{"formula": "FeO(OH)", "sg": "Cm, #8", "xc": "r2SCAN+U", "calculated band gap [eV]": 1.54}
{"formula": "LaF3", "sg": "I4/mmm, #139", "xc": "hybrid DFT (HSE06)", "calculated band gap [eV]": 7.83, "experiment": "LaF3 (P-3c1): band gap 9.7 eV"}
{"formula": "GdScO3", "sg": "Pnma, #62", "xc": "hybrid DFT (HSE06)", "calculated band gap [eV]": 6.19}
{"formula": "ordered Ba0.2Sr0.8S", "sg": "P4/mmm, #123", "xc": "r2SCANh", "calculated band gap [eV]": 3.34}
{"formula": "Ba2SrWO6", "sg": "Fm-3m, #225", "xc": "DFT (r2SCAN)", "calculated band gap [eV]": 3.26}
{"formula": "ZrNCl", "sg": "P3m1, #156", "xc": "hybrid DFT (HSE06)", "calculated band gap [eV]": 4.10, "experiment": "ZrNCl (R-3m): band gap 3.0 eV"}
{"formula": "BaBi3Fe4O12", "sg": "Pm, #6", "xc": "r2SCAN+U", "calculated band gap [eV]": 0.00}
{"formula": "tetragonal SrSnO3", "xc": "hybrid DFT (HSE06)", "calculated band gap [eV]": 3.48, "experiment": "SrSnO3 (Pnma): band gap 4.0 eV (approximate value)"}
{"formula": "KLiB2O3F2", "sg": "R32, #155", "xc": "hybrid DFT (HSE06)", "calculated band gap [eV]": 7.52}
{"formula": "BaTiS3", "sg": "P6_3mc, #186", "xc": "DD-r2SCANH with spin-orbit coupling", "calculated band gap [eV]": 0.66, "experiment": "BaTiS3 (hexagonal, P63cm): band gap 0.3 eV (approximate value)"}
{"formula": "ErWB2", "sg": "Pnma, #62", "xc": "DFT (PBE)", "remark": "4f levels left out", "calculated band gap [eV]": 0.00}
{"formula": "NaSCN", "sg": "Pnma, #62", "xc": "hybrid DFT (HSE06)", "calculated band gap [eV]": 5.34}
{"formula": "K3Fe2S4", "sg": "P1, #1", "xc": "DFT (r2SCAN)", "calculated band gap [eV]": 1.32}
{"formula": "RbK3Cl4", "sg": "Im-3m", "xc": "DD-RSH-CAM with spin-orbit coupling", "calculated band gap [eV]": 8.65}
{"formula": "Lu2Se3", "sg": "Pnma", "xc": "hybrid DFT (HSE06)", "calculated band gap [eV]": 1.18}
{"formula": "LiInW2O8", "sg": "P2, #3", "xc": "r2SCANh", "calculated band gap [eV]": 4.45}